Crystal & Symmetry & Theory & Average volume per atom [Å3/atom] & experiment \\
\hline
rhombohedral Cr2V3Se6 & R-3, #148 & r²SCAN & 19.3 & - \\
S2N2 & P21/c & rev-vdW-DF2 & 16.2 & - \\
rhombohedral SrBiMnFeO6 & R3, #146 & r2SCAN+U & 11.8 & - \\
orthorhombic KLa(CO3)2 & Pmc2_1, #26 & GGA-PBE & 14.2 & - \\
orthorhombic BaAlSiH & Pmn2_1, #31 & r2SCANh & 21.1 & - \\
cubic Mn7InO12 & Im-3, #204 & r²SCAN & 10.1 & - \\
hexagonal CsAg3S2 & P6_3/mmc, #194 & HSEsol & 33.3 & CsAg3S2 (C2/m): volume = 24.09 Å³/atom (diffraction) \\
trigonal potassium chromate (K2CrO4) & P-3m1, #164 & r²SCAN & 17.4 & K2CrO4 (Pnma): volume = 16.84 Å³/atom (diffraction) \\